DFT results

DFT-PBEsol predicts that rhombohedral V2NbTaPbO11 [R3m, rhombohedral] ((0001)-plane biaxial strain: +1%) has a calculated smallest direct gap of 2.424 eV. B3PW91 predicts that Na2InBiI6 [R3] (+0.5% biaxial strain in the (0001) plane) has a calculated smallest direct gap of 2.693 eV. hybrid DFT (HSE06) gives orthorhombic BaSiO3 (barium metasilicate) [P212121, orthorhombic] a calculated smallest direct gap of 6.424 eV. HSEsol gives triclinic C22H24S2 [P-1, triclinic] a calculated smallest direct gap of 3.512 eV. HSE06+D3(BJ) predicts that triclinic C24H16F4I2N2 [P-1, triclinic] has a calculated smallest direct gap of 4.234 eV and a hole mass (harmonic mean over directions) of 2.958 m_e. hybrid DFT (HSE06) gives orthorhombic SrGa2O4 (strontium gallate) [Pnma, orthorhombic] a calculated smallest direct gap of 4.642 eV. r2SCAN0 predicts that orthorhombic SnGa2MgN4 [Pmm2, orthorhombic] has a calculated smallest direct gap of 3.011 eV. DSH predicts that C30H12O4 [P-1] (at 8 GPa) has a calculated smallest direct gap of 1.993 eV. When C30H12O4 (P-1) is measured, the optical gap is 2.2 eV (film, UV-vis absorption onset).